Computed values

Calculations on zinc-blende GeC in F-43m with PET-OMat-S (machine-learned potential) yield a volume of 12.2 Å³/atom.
With DFT (PBEsol), we obtain for the (100) surface of ScVAlAs in Pmn21 (3.7 Å film) a work function of 4.09 eV.
With revPBE, we obtain for the alpha-Sn(001) surface (6.6 Å thick hydrogen-passivated film) an ionization energy of 4.96 eV.
Calculations on the rutile TiO2(110) surface (6.5 Å thick layer) with DFT-LDA yield an ionization energy of 7.83 eV. Measurements on the (110) surface of TiO2 (P42/mnm) find an ionisation energy of 8.2 eV ((110) face).
Calculations on the As1 Ga1 In1 Sb1(11-20) surface in R3m (4.4 Å thick layer) with RPBE (remark: doubtful: it includes the strain energy of another functional's geometry) yield a surface energy of 0.16 J/m2.
Calculations on the Pt1 Si2 Ti1(100) surface in Pmn21 (6.0 Å thick layer) with DFT (PBE) yield a work function of 4.64 eV.
With DFT (PBEsol), we obtain for the (110) surface of zinc-blende GaSb in F-43m (6.5 Å film) a work function of 4.65 eV. Measurements on it find a work function of 4.55 eV (single crystal, (110) face, p-type).
With SevenNet-0 (machine-learned potential), we obtain for a neutral vacant Ni site in L10 NiFe (32-atom simulation cell, Fe-rich chemical potentials) a defect formation energy of 1.22 eV.
Calculations on a neutral W vacancy in WO3 in Pm-3m (32-atom cell) with SCAN yield a net spin moment of the cell of 6 μB and a largest spin moment on one atom of 0.791 μB.
Calculations on a Ga atom occupying a Sn lattice site in Zr2CSn MAX phase in P63/mmc (Ga doping level: 25%) with LAK yield a density of states within about 0.4 eV of the Fermi level of 0.323 states/eV per atom.
With MEAM (force field), we obtain for the Al1 Co2 Ni1(100) surface in I4/mmm (5.3 Å thick layer) a surface energy of 2.21 J/m2.
With HSE06@PBE, we obtain for the Al3 As2 N1(100) surface in I-4m2 (9.4 Å thick layer) a calculated band gap of 1.18 eV.
Calculations on CdSnGe2Te2 in R3m with PBE+D3(BJ) yield a lattice constant a of 4.191 Å, a lattice constant c of 35.63 Å, a density of 5.806 g/cm³, a mean distance to the nearest neighbour of 2.690 Å and a mean spacing of the layers of 11.88 Å.
Calculations on a Sn atom occupying an As lattice site (site 2 of 2) in As2 B5 N3 in R3m (Sn doping level: 16.7%) with DFT (PBEsol) yield a density of states within about 0.4 eV of the Fermi level of 0.138 states/eV per atom.
Calculations on the wurtzite ZnSe(10-10) surface in P63mc (3.5 Å thick layer) with HSE06@PBE yield an electron affinity of 3.09 eV. Measurements on ZnSe (F-43m) find an electron affinity of 4.09 eV (300 K).
Calculations on the Ga1 P1 Se4(100) surface in I-4 (6.0 Å thick layer) with revPBE yield an ionization energy of 5.36 eV.
Calculations on B3 Ba3 F3 Mg1 O9 Zn2 in R3 with LDA+U yield an energy of mixing from BaZnBO3F and BaMgBO3F in the P-6 structure of 1.337 meV/atom.
With DFT-LDA, we obtain for a sheet of PbSnO2 in P4mm (2 layers) (remark: doubtful) an electron affinity of 2.37 eV.
With r2SCAN meta-GGA, we obtain for Hf4ZrN5 in Immm a lattice constant a of 3.197 Å, a lattice constant b of 4.526 Å and a lattice constant c of 16.03 Å.
With rev-vdW-DF2, we obtain for the Hf1 N3 Zr2(100) surface in C2/m (20.6 Å thick layer) a work function of 2.68 eV.
Calculations on willemite-II Si3N4 with HSE06 hybrid DFT yield a calculated widest gap near the Fermi level of 5.469 eV and a calculated gap between filled and empty levels of 5.469 eV. As measured, Si3N4 (amorphous) has a band gap of 5.0 eV (stoichiometric).
Calculations on the (11-20) surface of Ta2GaC MAX phase in P63/mmc (6.2 Å film) with DFT (PBEsol) yield a surface energy of 2.89 J/m2.
Calculations on Be3 Cd1 O4 in Amm2 with DFT (PBEsol) yield a volume of 9.4 Å³/atom.
With rev-vdW-DF2, we obtain for a neutral Se vacancy (site 2 of 4) in TaW3Se8 in P-6m2 (36-atom cell, from the pure elements) (remark: doubtful: it includes the strain energy of another functional's geometry) a defect formation energy of 3.10 eV.